DFT results

PBEsol gives Rb<sub>3</sub>SiTe<sub>3</sub> [C2/m, monoclinic] a m<sub>h</sub>* (harmonic average over directions) of 0.829 mₑ, a Hill-averaged shear modulus G<sub>H</sub> of 8.39 GPa, an isotropic Young's modulus in the Voigt–Reuss–Hill (VRH) scheme of 21.06 GPa, a Poisson's ratio ν<sub>H</sub> in the Hill approximation of 0.254 and an aggregate compressional wave velocity V<sub>P</sub> of 2.535 km/s.

PET-OMAD-S (machine-learned potential) gives Al<sub>3</sub>Sb<sub>2</sub>Se [Immm, orthorhombic] a Hill-averaged shear modulus G<sub>H</sub> of 35.26 GPa, an isotropic Young's modulus in the Voigt–Reuss–Hill (VRH) scheme of 91.41 GPa, a Poisson's ratio ν<sub>H</sub> in the Hill approximation of 0.296, an aggregate compressional wave velocity V<sub>P</sub> of 4.860 km/s, a polycrystalline shear wave velocity of 2.616 km/s and a θ<sub>D</sub> from elastic constants of 311.9 K.

r²SCAN predicts that TiRhPdGa [F-43m] (remark: doubtful: the cell is unstable against strain in DFT) has a c<sub>11</sub> of 164.2 GPa, a c<sub>12</sub> of 207.1 GPa and a c<sub>44</sub> of 76.70 GPa.

LC-ωPBE predicts that stannite-type CuMn2InSe4 [I-42m] (+1% uniaxial strain along [110]) has a calculated band-gap energy of 6.4 eV.

Stillinger-Weber (force field) predicts that Hg<sub>7</sub>S<sub>3</sub>Te<sub>4</sub> [R3m, rhombohedral] has a lowest optical phonon frequency at Γ (imaginary shown as negative) of 17.56 cm^-1.

r²SCAN gives ZrSi<sub>3</sub>C<sub>4</sub> [Amm2, orthorhombic] a Hill-averaged shear modulus G<sub>H</sub> of 92.30 GPa, an isotropic Young's modulus in the Voigt–Reuss–Hill (VRH) scheme of 238.1 GPa, a Poisson's ratio ν<sub>H</sub> in the Hill approximation of 0.290, an aggregate compressional wave velocity V<sub>P</sub> of 8.924 km/s and a polycrystalline shear wave velocity of 4.853 km/s.

r2SCAN+D4 predicts that GaSe [Fm-3m, cubic] has an average volume per atom of 20 Å3/atom. In the lab, GaSe (P63/mmc) shows a volume of 24.24 Å³/atom (diffraction).

AM05 gives Ti<sub>2</sub>Nb<sub>3</sub>Ru<sub>5</sub> [P4/mmm, tetragonal] (pressurized to 10 GPa) a mean density of states in a window of roughly ±0.2 eV centred on E<sub>F</sub> of 0.898 states/eV per atom.

HSEsol predicts that Sc<sub>6</sub>MgZnO<sub>2</sub> [Fm-3m, cubic] (ε<sub>biax</sub> = +0.8% in the (110) plane) has a calculated band-gap energy of 0.0 eV.

RPA@r2SCAN gives PdS<sub>5</sub> [C2/m, monoclinic] (remark: doubtful: it includes the strain energy of another functional's geometry) a formation energy per atom of -0.1 eV per atom.

r2SCAN+SOC predicts that Hf<sub>3</sub>Cu<sub>2</sub>AgS<sub>8</sub> [R-3m, rhombohedral] has a mean density of states in a window of roughly ±0.4 eV centred on E<sub>F</sub> of 0.302 states/eV per atom.

GFN1-xTB (tight binding) gives r-BN (+3% shear deformation between [1-100] and [11-20]) (remark: doubtful) a m<sub>h</sub>* (harmonic average over directions) of 1.293 mₑ.